First-principles data

1. rutile MgF<sub>2</sub>, +2% biaxial strain in the (001) plane, other dimensions held: GW (G0W0 from PBE) computed band gap 10.88 eV [experiment: unstrained MgF2 (P42/mnm): band gap = 12.4 eV (reflectance)]
2. orthorhombic CoSb<sub>2</sub>, -1% biaxial strain in the (010) plane: GGA-PBEsol computed band gap 0.00 eV [experiment: unstrained CoSb2 (P21/c): band gap = 0.17 eV (thermal gap)]
3. TiWCo<sub>3</sub>Ni<sub>3</sub> (space group Pmm2, no. 25), on the lattice of TiWRu3Ni3: GGA-PBE computed band gap 0.00 eV
4. pyrophanite (TiMnO<sub>3</sub>) (space group R-3, no. 148): RPBE (remark: not the ground state) computed band gap 1.11 eV
5. InAl3P2As2 (space group Pmm2): GGA-PBE computed band gap 1.19 eV
6. GaBNP (space group P-6m2), -2.4% biaxial strain in the (0001) plane: r2SCAN+D3(BJ) computed band gap 0.39 eV
7. HfZr<sub>3</sub>Ti<sub>2</sub>N<sub>6</sub> (space group Amm2, no. 38), +3% biaxial strain in the (001) plane: TPSS computed band gap 0.00 eV
8. AuO<sub>2</sub> (space group Fmmm, no. 69), +1.5% biaxial strain in the (001) plane: r2SCAN+rVV10 computed band gap 0.00 eV
9. ordered ScIn<sub>0.5</sub>Ga<sub>0.5</sub>Se<sub>3</sub> (space group R3, no. 146), +3% biaxial strain in the (0001) plane, other dimensions held: HSE computed band gap 1.40 eV
10. GeMg<sub>2</sub>Se<sub>3</sub> (space group P-3m1, no. 164): LDA (VWN) computed band gap 0.89 eV
11. ordered ZnSe<sub>0.25</sub>S<sub>0.75</sub> (space group P-43m, no. 215): HSE06@PBE computed band gap 3.03 eV
12. Cs2RbInF6 (space group Fm-3m): HSE06@PBE computed band gap 7.34 eV
13. WMoS3Se (space group Cm), +1.5% biaxial strain in the (100) plane: GGA-PBE computed band gap 0.69 eV
14. HgTe (space group P3<sub>2</sub>21, no. 154): HSE computed band gap 1.15 eV [experiment: HgTe (F-43m): band gap = 0 eV (a semimetal, at an unstated temperature)]
15. Rh<sub>3</sub>PtNi<sub>2</sub>Al<sub>6</sub> (space group P4mm, no. 99), -0.75% biaxial strain in the (001) plane: GGA-PBEsol computed band gap 0.00 eV
16. Ni<sub>3</sub>CuAl<sub>4</sub> (space group R-3m, no. 166), +2% biaxial strain in the (0001) plane: GGA-PBE computed band gap 0.00 eV
17. Si<sub>4</sub>Ge<sub>2</sub>CSn (space group P3m1, no. 156), P3m1 order with 27% unlike pairs: GGA-PBE computed band gap 0.00 eV
18. tetragonal CuMnAs (space group P4/nmm, no. 129), +3% biaxial strain in the (001) plane: GGA-PBE computed band gap 0.00 eV
19. Zn7S6Se (space group Imm2), -0.5% biaxial strain in the (001) plane: mBJ computed band gap 3.34 eV
20. ZrTiSnSe6, sheet: GGA-PBE computed band gap 0.22 eV
21. Co<sub>3</sub>NiSi<sub>8</sub> (space group Pmmm, no. 47), +3% biaxial strain in the (001) plane: GGA-PBEsol computed band gap 0.00 eV
22. MnCo<sub>2</sub>Ni (space group Pmma, no. 51), +1% uniaxial strain along [010]: GGA-PBE computed band gap 0.00 eV
23. tetragonal PbTiO3 (space group P4mm), +2% biaxial strain in the (001) plane: GW (G0W0 from LDA) computed band gap 3.11 eV
24. ordered MoS<sub>0.5</sub>SeTe<sub>0.5</sub> (space group P3m1, no. 156): GW (G0W0 from PBE) computed band gap 0.85 eV